Computed values

DFT-PBE predicts that fluorite-type NiSi2 (under uniaxial strain of +1% in the [111] direction) has a volume of 13 Å³ per atom. When unstrained NiSi2 (Fm-3m) is measured, the volume is 13.17 Å³/atom (diffraction). DFT (LDA) predicts that Ga2TeSe [P63mc] has a volume of 26 Å³ per atom. DFT-PBEsol predicts that Co2Ni3Cu3 [P4mm] has a volume of 11 Å³ per atom. PBE+D3(BJ) predicts that GaAl2 [P-3m1] has a volume of 16 Å³ per atom. DFT-PBEsol gives SnMgSi2O6 [C2/c] a volume of 13 Å³ per atom. DFT-PBE gives LiNiP3O9 [R3] a volume of 15 Å³ per atom. MACE-MPA-0 (machine-learned potential) predicts that ScInN2 [R-3m] (biaxial ε_∥ = +1%, (0001) plane) has a volume of 12 Å³ per atom. DFT-PBE gives SnSi3 [P-4m2] (+3% biaxial strain in the (001) plane) a volume of 25 Å³ per atom. GFN1-xTB (tight binding) predicts that GeSi3 [P-6m2] (biaxial ε_∥ = -0.75%, (11-20) plane) has a volume of 22 Å³ per atom. LAK predicts that Sb [Pm-3m] has a volume of 31 Å³ per atom. When it is measured, the volume is 31.55 Å³/atom (diffraction). DFT-PBE predicts that Ga3P2As [I-4m2] has a volume of 22 Å³ per atom. DFT (LDA) gives TiWO5 [I4mm] a volume of 17 Å³ per atom. PET-OMat-S (machine-learned potential) gives CdZn2S2Te [P3m1] (biaxial ε_∥ = +1%, (11-20) plane) a volume of 25 Å³ per atom. DFT-PBE predicts that Au2PbPSb [Amm2] (biaxial ε_∥ = +1.5%, (001) plane) has a volume of 27 Å³ per atom. PET-OMat-S (machine-learned potential) gives ZrCo2 [Fd-3m] (biaxial ε_∥ = +0.5%, (001) plane) a volume of 14 Å³ per atom. In the lab, unstrained ZrCo2 (Fd-3m) shows a volume of 13.89 Å³/atom (diffraction). DFT (LDA) predicts that Ge3Ga2Te6 [R3m] has a volume of 26 Å³ per atom.